Calculated properties

compound; space group; observed; method; remark; logarithmic derivative of the magnetic moment with respect to volume; bulk modulus [GPa]
Al2AgCr; P4/mmm; -; r2SCAN; -; 0.79; 112
Zn4CrHf; F-43m; -; r2SCAN; -; 1.33; 115
GdSi; Pnma; -; r2SCAN; -; 0.04; 88.7
Mn3Ti2Si4; Cmce; -; r2SCAN; -; 3.38; 132
ScCrB4; Pbam; -; r2SCAN; -; 2.48; 215
Mg2Y2La; Cmcm; -; r2SCAN; -; 9.76; 36.4
Co3Fe; P-1; -; r2SCAN; -; 0.38; 204
Fe2NbB4; Immm; -; r2SCAN; -; 2.26; 242
Pt2Pd9Rh; P4/mmm; -; r2SCAN; -; 2.92; 198
Mn2CoN2; I4/mmm; -; r2SCAN; -; 1.02; 144
AlZn2Ti2; Cmmm; -; r2SCAN; -; 0.92; 115
LaMgGe; P4/nmm; -; r2SCAN; -; 0.96; 59.6
Lu2CoGa3; P-3m1; -; r2SCAN; -; 1.50; 95.1
PtIr2Ti3; Cmmm; -; r2SCAN; -; 1.35; 233
MnLa6Sb2; P-62m; -; r2SCAN+rVV10; -; 1.05; 41.9
Bi2CuMnS5; Cmc21; -; r2SCAN; -; 0.08; 24.8
Tb3Co11B4; P6/mmm; -; r2SCAN; 4f moments left out; 1.28; 181
Ni4FeS4; I-42m; -; r2SCAN; -; 2.62; 95.8
SnInTi2; P4/mmm; -; r2SCAN; -; 2.92; 91.3
Ir7Ni; Fm-3m; -; r2SCAN; -; 0.92; 350
Mg4La3Ge4; Immm; -; r2SCAN; -; 0.81; 60.5
ordered W0.25Mo0.75Fe2; P3m1; -; r2SCAN; -; 0.96; 206
Cr2NdB6; Immm; -; r2SCAN; 4f moments left out; 5.08; 200
Hf3CrSe8; R-3m; -; r2SCAN+rVV10; -; 0.07; 28.8
FeTiAs; P-62m; -; r2SCAN; -; 1.78; 154
CoSi; C2/m; CoSi (P213): bulk modulus 207 GPa; r2SCAN; -; 2.87; 228
GaMnDy; P-62m; -; r2SCAN; 4f moments left out; 0.45; 74.9
Ni3AgO2F6; P-3m1; -; r2SCAN+U; -; -0.51; 58.4
La4CBiSb; Cmcm; -; r2SCAN+rVV10; -; 0.93; 56.5
IrCrSc2O8; Cmmm; -; r2SCAN; -; 0.52; 201
V2Fe2O7; C2/m; -; r2SCAN+U; -; 0.03; 115
Pt2MgBa3O9; P-3m1; -; r2SCAN; -; 0.06; 142